formula  symmetry  system  theory  remark  result  experimental value
K2HgAs  #194  +2% biaxial strain in the (10-10) plane  GGA-PBE  -  average DOS within approximately ±0.2 eV of the Fermi level 0.470 states/eV per atom  -
Pb4SSe3  Pmm2  -  LDA  doubtful: the gap is so narrow that the bands may be inverted  directionally averaged hole effective mass (harmonic mean) 0.110 mₑ  -
ScFe2BiO6  #146  -  SevenNet-0 (machine-learned potential)  -  frequency of the lowest Γ-point optical mode (negative values denote imaginary frequencies) 112.7 cm^-1  -
HfSiC2  #160  -  GGA-PBE  -  lattice constant a 3.318 angstrom; c lattice constant 16.82 angstrom; ρ_calc 7.160 g/cm³; mean nearest-neighbour distance 1.978 angstrom; shortest Si–neighbor distance in the first coordination shell 1.897 angstrom; maximum distance from Si to its first-shell neighbors 2.002 angstrom  -
alpha-MoSi2  I4/mmm  at 12 GPa  GGA-PBEsol  -  dilatation ΔV/V -4.832 %  -
MoS2  -  freestanding sheet, +3% biaxial strain in its plane  GGA-PBE  -  frequency of the lowest Γ-point optical mode (negative values denote imaginary frequencies) 266.4 cm^-1  -
GaAl2As3  #156  on the lattice of GaAl2P3  PET-MAD-S 1.6 (machine-learned potential)  -  elastic stiffness coefficient c44 35.44 GPa; ν_H 0.335; polycrystalline longitudinal sound velocity 5.920 km/s; polycrystalline transverse sound velocity 2.952 km/s; θ_D from elastic constants 360.7 K  -
HfMo5CN5  #156  -  r²SCAN  -  lattice constant a 2.893 angstrom; c lattice constant 17.12 angstrom; ρ_calc 9.908 g/cm³; mean nearest-neighbour distance 2.184 angstrom; shortest C–neighbor distance in the first coordination shell 2.167 angstrom; maximum distance from C to its first-shell neighbors 2.196 angstrom  -
Sr2CP2Cl2  #12  -3% biaxial strain in the (001) plane  PW91  -  frequency of the lowest Γ-point optical mode (negative values denote imaginary frequencies) 49.79 cm^-1  -
NdLa  #166  -0.75% biaxial strain in the (0001) plane  GGA-PBE  -  out-of-plane strain normal to (0001) 0.295 %  -
Mo3ReS8  Pmm2  -1.6% biaxial strain in the (010) plane  GFN1-xTB (tight binding)  doubtful: it relaxed to a cell whose proportions differ from the given one's by over 8%  calculated band gap 0.00 eV  -
body-centered cubic Au  -  -  MACE-MPA-0 (machine-learned potential)  -  volume per atom 18.2 Å³/atom  Au (Fm-3m): volume 16.96 Å³/atom (diffraction)
Hg2SSe  #156  -  PET-MAD-S 1.6 (machine-learned potential)  -  VRH shear modulus G 14.01 GPa; aggregate Young's modulus Y (VRH) 38.42 GPa; elastic stiffness coefficient c11 68.53 GPa; elastic stiffness coefficient c12 42.59 GPa; elastic stiffness coefficient c13 35.57 GPa; elastic stiffness coefficient c33 83.33 GPa  -
ScTlSe2  #166  -1.2% uniaxial strain along [0001]  PET-OMat-S (machine-learned potential)  -  total energy per atom referenced to zero strain 0.787 meV atom⁻¹; stress along the uniaxial loading direction (positive for tension) -0.772 GPa  -
CoZn  #187  +2.25% biaxial strain in the (0001) plane, other dimensions held  CHGNet 0.3.0 (machine-learned potential)  -  frequency of the lowest Γ-point optical mode (negative values denote imaginary frequencies) 109.7 cm^-1  -
CoTi  #221  -  AM05  doubtful  volume per atom 12.6 Å³/atom  -
Fe6SnPb2Si3  #156  on the lattice of Fe6SnGe2Si3  GGA-PBE  -  total magnetic moment per atom 0.52 μB/atom  -
SnTiO3  Amm2  at 10 GPa  GGA-PBEsol  -  directionally averaged hole effective mass (harmonic mean) 0.384 mₑ  -
SnCdSe2  #160  -  HSE06@PBE  -  calculated band gap 1.07 eV  -
SnSiO4  #7  +2% biaxial strain in the (001) plane  MACE-MPA-0 (machine-learned potential)  -  total energy per atom referenced to zero strain 3.041 meV atom⁻¹; average in-plane stress (tensile positive) 1.435 GPa  -
GaAlSb2  #115  -  GLLB-SC  -  calculated smallest direct gap 0.791 eV  -
Ir2RhNiAl4  #99  -  GGA-PBE  -  lattice constant a 2.985 angstrom; c lattice constant 11.93 angstrom; ρ_calc 10.21 g/cm³; mean nearest-neighbour distance 2.570 angstrom; shortest Ir–neighbor distance in the first coordination shell 2.606 angstrom; maximum distance from Ir to its first-shell neighbors 3.067 angstrom  -
MgBi2O5  Cmcm  -  GGA-PBEsol  -  lattice constant a 4.263 angstrom; length of lattice vector b 10.74 angstrom; c lattice constant 10.84 angstrom; ρ_calc 6.994 g/cm³; mean nearest-neighbour distance 2.131 angstrom; shortest O–neighbor distance in the first coordination shell 2.039 angstrom  -
SnSi2C3  #156  -3% biaxial strain in the (0001) plane  GGA-PBE  -  out-of-plane strain normal to (0001) 0.718 %  -
MgO  -  +3% uniaxial strain along [111]  HSE06@PBE  -  calculated band gap 6.18 eV  unstrained MgO (Fm-3m): band gap 7.8 eV
β′-TiNi2Al  -  -  r²SCAN  -  frequency of the lowest Γ-point optical mode (negative values denote imaginary frequencies) 116.5 cm^-1  -
BaAlSn  #187  on the lattice of BaAlGe  r²SCAN  -  elastic stiffness coefficient c13 35.60 GPa; elastic stiffness coefficient c33 91.27 GPa; elastic stiffness coefficient c44 39.77 GPa; ν_H 0.263; polycrystalline longitudinal sound velocity 4.830 km/s; polycrystalline transverse sound velocity 2.738 km/s  -
Ga2TeSe  R3m  -1.2% biaxial strain in the (0001) plane  r2SCAN+D3(BJ)  without LO-TO splitting  highest Γ-point phonon frequency 300 cm^-1  -
NiSnO2Cl2  -  sheet, -0.75% uniaxial strain along a shortest lattice vector  PBE+U  -  largest local spin magnetic moment μ_spin 1.729 Bohr magnetons  -
hexagonal LaCl3  -  -  LDA  -  volume per atom 24.8 Å³/atom  -
CrMnO4  #11  +0.8% uniaxial strain along [001]  MACE-MPA-0 (machine-learned potential)  -  volume per atom 10.6 Å³/atom  unstrained CrMnO4 (Cmcm): volume 12.84 Å³/atom (298 K, diffraction)
NaYGe2O6  #123  at 8 GPa  HSE06@PBE  -  calculated band gap 3.23 eV  -